Simulation summary

r²SCAN run on F2 O1 Pb2 (P4_2/mcm) finished: high-frequency relative permittivity = 3.68, lowest optical phonon frequency = 65 cm⁻¹, ω_max(Γ) with LO–TO splitting = 452 cm⁻¹
r²SCAN run on CsBaSb (Pnma) finished: high-frequency relative permittivity = 6.37
r²SCAN run on Na2CuP (sodium copper phosphide) (Cmcm) finished: high-frequency relative permittivity = 8.74, frequency of the lowest Γ-point optical mode = 108 cm⁻¹, ω_max(Γ) with LO–TO splitting = 396 cm⁻¹
r²SCAN run on RbCaBi intermetallic (P4/nmm) finished: high-frequency relative permittivity = 6.07
r²SCAN run on F1 O7 Ta3 (Amm2) finished: high-frequency relative permittivity = 4.47
r²SCAN run on Li2ZnAl2O5 (P21) finished: high-frequency relative permittivity = 2.91, frequency of the lowest Γ-point optical mode = 127 cm⁻¹, ω_max(Γ) with LO–TO splitting = 908 cm⁻¹
r²SCAN run on Li2SrMgSb2 (P3m1) finished: high-frequency relative permittivity = 8.90, frequency of the lowest Γ-point optical mode = 74 cm⁻¹, ω_max(Γ) with LO–TO splitting = 370 cm⁻¹, average frequency ω_avg of the polar lattice vibrations = 126 cm⁻¹
HSE06 run on Ruddlesden–Popper Nd2Ti2O5S2 finished: high-frequency relative permittivity = 5.64, frequency of the lowest Γ-point optical mode = 63 cm⁻¹, ω_max(Γ) with LO–TO splitting = 1055 cm⁻¹, largest principal Born effective charge of Ti = 7.18 e, highest principal index of refraction = 2.38
HSE06 run on Bi1 Br1 Ca1 O2 (Cmcm) finished: high-frequency relative permittivity = 4.09, frequency of the lowest Γ-point optical mode = 47 cm⁻¹, ω_max(Γ) with LO–TO splitting = 603 cm⁻¹
r²SCAN run on Ge1 O8 Zr3 (I-42m) finished: high-frequency relative permittivity = 4.79, lowest optical phonon frequency = 134 cm⁻¹, ω_max(Γ) with LO–TO splitting = 797 cm⁻¹, highest principal index of refraction = 2.22, largest principal Born effective charge of Zr = 5.90 e
r²SCAN run on KCu2GaS3 (potassium copper gallium sulfide) (Ama2) finished: high-frequency relative permittivity = 7.04, lowest optical phonon frequency = 51 cm⁻¹, ω_max(Γ) with LO–TO splitting = 416 cm⁻¹, vibrational frequency of potassium moving in phase with its own copies = 76 cm⁻¹
r²SCAN run on Na3ScF6 (P21/c) finished: high-frequency relative permittivity = 2.00
PBEsol run on scheelite samarium orthovanadate finished: high-frequency relative permittivity = 5.02, frequency of the lowest Γ-point optical mode = 114 cm⁻¹, ω_max(Γ) with LO–TO splitting = 903 cm⁻¹, width of the negative-permittivity region between 770 and 1250 cm⁻¹ = 98 cm⁻¹
r²SCAN run on high-temperature clinoenstatite (MgSiO3) (C2/c) finished: high-frequency relative permittivity = 2.68, frequency of the lowest Γ-point optical mode = 118 cm⁻¹, ω_max(Γ) with LO–TO splitting = 1147 cm⁻¹, average frequency ω_avg of the polar lattice vibrations = 362 cm⁻¹ [experimental value: MgSiO3 (Pbca): electronic permittivity = 2.69 (along b, 60 K, polarised infrared reflectance)]
r²SCAN run on Hg1 Na1 O4 P1 (Cmcm) finished: high-frequency relative permittivity = 3.36, frequency of the lowest Γ-point optical mode = 40 cm⁻¹, ω_max(Γ) with LO–TO splitting = 1120 cm⁻¹, lowest polar phonon frequency = 80 cm⁻¹, Δn(0) = 0.56
r²SCAN run on Ag1 P2 S6 Sb1 (P2_1) finished: high-frequency relative permittivity = 6.60, frequency of the lowest Γ-point optical mode = 36 cm⁻¹, ω_max(Γ) with LO–TO splitting = 646 cm⁻¹
r²SCAN run on Br6 Te1 Tl2 (P4/mnc) finished: high-frequency relative permittivity = 5.15
r²SCAN run on V4WO13 (vanadium tungsten oxide) (Pm) finished: high-frequency relative permittivity = 5.19, lowest optical phonon frequency = 20 cm⁻¹, ω_max(Γ) with LO–TO splitting = 1087 cm⁻¹, largest principal Born effective charge of V = 9.73 e
r²SCAN run on NaBeF3 (P21/c) finished: high-frequency relative permittivity = 1.78
r²SCAN run on rock-salt PbTe (Fm-3m) finished: high-frequency relative permittivity = 22.79, frequency of the lowest Γ-point optical mode = 18 cm⁻¹, ω_max(Γ) with LO–TO splitting = 115 cm⁻¹, ⟨Z*⟩(Pb) = 5.74 e, highest principal index of refraction = 4.77 [experimental value: electronic permittivity = 33 (approximate value)]
r²SCAN run on Li1 Na2 S4 Sb1 (I-42m) finished: high-frequency relative permittivity = 4.62, lowest optical phonon frequency = 45 cm⁻¹, ω_max(Γ) with LO–TO splitting = 409 cm⁻¹, vibrational frequency of sodium moving in phase with its own copies = 116 cm⁻¹
r²SCAN run on Bi1 Br1 Se3 Sn2 (Cm) finished: high-frequency relative permittivity = 13.29
r²SCAN run on sodium metatantalate (NaTaO3) (Fd-3m) finished: high-frequency relative permittivity = 3.95, lowest optical phonon frequency = 22 cm⁻¹, ω_max(Γ) with LO–TO splitting = 907 cm⁻¹, vibrational frequency of sodium moving in phase with its own copies = 121 cm⁻¹
r²SCAN run on ScSn2TaO6 (scandium tin tantalum oxide) (R3m) finished: high-frequency relative permittivity = 5.50, frequency of the lowest Γ-point optical mode = 67 cm⁻¹, ω_max(Γ) with LO–TO splitting = 810 cm⁻¹